DFT results

We ran LAK on Hg7InS6Cl5 (space group P-1) and found that its computed VBM–CBM gap is 1.86 eV. Measurements on Hg7InS6Cl5 (triclinic) find a band gap of 2.54 eV.

When rock-salt SrTe (space group Fm-3m) (on the r2SCAN+rVV10 structure) is calculated with G₀W₀@r2SCAN, the computed VBM–CBM gap is 3.30 eV. When SrTe (Fm-3m) is measured, the smallest direct gap is 3.6 eV (optical spectroscopy).

When osmium digermanide (space group C2/m, monoclinic) is calculated with GGA-PBE, the computed VBM–CBM gap is 0.00 eV.

We ran PBE0 on chalcopyrite lithium indium telluride (space group I-42d, tetragonal) and found that its computed VBM–CBM gap is 2.93 eV. In experiments on it, the band gap is 1.46 eV (chalcopyrite).

When Li2Mo2O5(SeO3)2 (space group Pmn2_1, orthorhombic) (at the r2SCAN geometry) is calculated with HSE06 with spin-orbit coupling, the computed VBM–CBM gap is 3.69 eV.

When zinc-blende BeS (space group F-43m) is calculated with LDA, the computed VBM–CBM gap is 2.82 eV. In the lab, it shows a band gap of 5.5 eV.

We ran TASK on anti-ReO3 copper nitride (at the r2SCAN geometry) and found that its computed VBM–CBM gap is 0.27 eV. Experimentally, it has a band gap of 1.75 eV.

When lithium tetraborate (space group I4_1cd, tetragonal) is calculated with r²SCAN, the computed VBM–CBM gap is 6.58 eV. As measured, it has an optical gap of 7.3 eV (absorption edge).

We ran SCAN on beta-gallium oxide and found that its computed VBM–CBM gap is 2.87 eV. In the lab, Ga2O3 (C2/m) shows a band gap of 4.9 eV (bulk).

When Ba2CuTeO6 (space group C2/m, monoclinic) is calculated with SCAN, the computed VBM–CBM gap is 1.36 eV.

We ran LC-ωPBE on alpha-cesium chloride (space group Pm-3m, cubic) (based on the r²SCAN-rVV10 crystal structure) and found that its computed VBM–CBM gap is 12.06 eV. Measurements on it find a band gap of 8.3 eV.

We ran SCAN on tetragonal strontium molybdate and found that its computed VBM–CBM gap is 4.12 eV.

When Ba3Er2P4S16 (space group Pbcn, orthorhombic) is calculated with revTPSS (remark: 4f levels left out), the computed VBM–CBM gap is 2.49 eV.

We ran B3LYP on InSb2S4Cl (space group C2/m, monoclinic) and found that its computed VBM–CBM gap is 2.62 eV. Measurements on it find a band gap of 1.8 eV (UV-vis diffuse reflectance).

We ran r2SCAN0 on Ba6BiB3S12 (space group P2_1/c, monoclinic) (based on the r²SCAN-rVV10 crystal structure) and found that its computed VBM–CBM gap is 4.38 eV.

When diamond (carbon) (at the r2SCAN geometry) is calculated with G₀W₀@HSE06, the computed VBM–CBM gap is 6.01 eV. Experimentally, C (Fd-3m) has a band gap of 5.5 eV (diamond).

We ran an optimally tuned hybrid with spin-orbit coupling on TlInP2Se6 (space group P-1, triclinic) (based on the r²SCAN-rVV10 crystal structure) and found that its computed VBM–CBM gap is 2.42 eV.

When ZnSb2O6 (space group P42/mnm) (on the r2SCAN structure) is calculated with PBEsol-1/2, the computed VBM–CBM gap is 2.77 eV. In experiments on it, the band gap is 3.31 eV (single crystal, 295 K, UV-vis absorption edge).

We ran PBE+U on tetragonal barium molybdate and found that its computed VBM–CBM gap is 4.05 eV. As measured, it has an optical gap of 4.47 eV (scheelite, powder, ball-milled 30 min at 850 rpm, crystallite size 27 nm, UV-Vis absorption).

We ran PBEsol with ACBN0's U's on defect chalcopyrite mercury thiogallate (space group I-4, tetragonal) (at the r2SCAN geometry) and found that its computed VBM–CBM gap is 2.46 eV. Experimentally, it has a band gap of 2.84 eV.

When HgSb4S8 (space group C2/c) (on the r2SCAN+rVV10 structure) is calculated with B3LYP (remark: it relaxed far from the starting structure), the computed VBM–CBM gap is 2.18 eV. When HgSb4S8 (C2/c) is measured, the band gap is 1.68 eV.

When Zn3In2S6 (space group P3m1, trigonal) (based on the r²SCAN-rVV10 crystal structure) is calculated with DD-RSH-CAM with spin-orbit coupling, the computed VBM–CBM gap is 1.10 eV. Measurements on it find an optical gap of 2.74 eV (extrapolated as for an indirect gap, at room temperature, by diffuse reflectance, on a powder).

We ran r²SCAN on ZnSc2S4 (space group Fd-3m, cubic) and found that its computed VBM–CBM gap is 0.94 eV. As measured, ZnSc2S4 (Fd-3m) has an optical gap of 2.1 eV (spinel, optical absorption).

When rhombohedral bismuth telluride is calculated with HSE06+D3, the computed VBM–CBM gap is 0.63 eV. In the lab, Bi2Te3 (R-3m) shows a band gap of 0.13 eV (298 K).